Simulation summary

r2SCAN+rVV10 predicts that GaCdSbS [Pmn21, No. 31] (temperature: 300) has a phonon thermal conductivity along the c axis at room temperature from r2SCAN Boltzmann transport calculations of 9.07 W/m·K. DFT-r2SCAN predicts that Lu2O2CN2 [P-3m1, No. 164] (temperature: 300) has a phonon thermal conductivity along the c axis at room temperature from r2SCAN Boltzmann transport calculations of 5.12 W/m·K. r2SCAN+rVV10 predicts that magnesium zinc oxide (MgZn3O4) [Pmn21, No. 31] (temperature: 300) has a phonon thermal conductivity along the c axis at room temperature from r2SCAN Boltzmann transport calculations of 30.29 W/m·K. DFT-r2SCAN predicts that aluminum orthotantalate [C2/m, No. 12] (temperature: 300) has a phonon thermal conductivity along the c axis at room temperature from r2SCAN Boltzmann transport calculations of 14.76 W/m·K. In the lab, it shows a thermal conductivity of 3.9 W/(m K) (polycrystal, 94.5% dense, 298 K, laser flash with DSC heat capacity). DFT-r2SCAN gives monoclinic AlGaO3 [C2/m, No. 12] (temperature: 300) a phonon thermal conductivity along the c axis at room temperature from r2SCAN Boltzmann transport calculations of 23.05 W/m·K. DFT-r2SCAN gives PbTi2O6 [Pbcn] (temperature: 300) a phonon thermal conductivity along the c axis at room temperature from r2SCAN Boltzmann transport calculations of 4.54 W/m·K. DFT-r2SCAN predicts that Cd2SeS [I-42d] (temperature: 300) has a phonon thermal conductivity along the c axis at room temperature from r2SCAN Boltzmann transport calculations of 8.11 W/m·K. DFT-r2SCAN gives mercury zinc telluride (HgZn2Te3) [Imm2, No. 44] (temperature: 300) a phonon thermal conductivity along the c axis at room temperature from r2SCAN Boltzmann transport calculations of 2.00 W/m·K.